Simulation summary

- I in I4/mmm, at 2 GPa: DFT-LDA mean atomic volume 32 Å³/atom; vs expt.: I (Cmce) at ambient pressure: volume 42.63 Å³/atom (diffraction)
- tetragonal Co4Ga5Rh in P4/mmm, +0.5% strain applied along the [001] axis: HSE average DOS within approximately ±0.2 eV of the Fermi level 0.315 states/eV per atom, spin polarization P close to the Fermi level -19.78 %, maximum local spin moment 1.206 Bohr magnetons
- SrAu3 in R-3m: GGA-PBEsol average DOS within approximately ±0.2 eV of the Fermi level 0.329 states/eV per atom, average v_F 7.808 10⁵ m/s
- orthorhombic CuGaMg2Se4 in Ama2: HSE density ρ 4.257 g/cm^3, mean nearest-neighbour distance 2.443 angstrom, a-axis lattice constant 8.130 angstrom, unit cell dimension b 8.157 angstrom, cell parameter along the c axis 11.71 angstrom
- cubic CmO2 in Fm-3m, (111) plane strained biaxially by -0.5%: HSE magnetic moment per atom 2.0 μ_B/atom
- tetragonal Ga2Te5 in I4/m, +3% strain applied along the [100] axis: evGW0@r2SCAN calculated smallest valence-to-conduction band gap at the same k-point 1.993 eV; vs expt.: Ga2Te5 (I4/m): smallest direct gap 1.36 eV (film, optical absorption corrected for scattering)
- monoclinic Ba4CuF12Ni in C2/m: HSE magnetic moment per atom 0.2 μ_B/atom
- trigonal F6Li2Mo in P312: MACE-MPA-0 (machine-learned potential) elastic stiffness constant C44 9.42 GPa, Poisson's ratio (Hill) 0.309, speed of sound (longitudinal, polycrystalline) 3.794 km/s, transverse sound velocity v_t of the polycrystalline aggregate 1.993 km/s, Θ_D (elastic) 287.3 K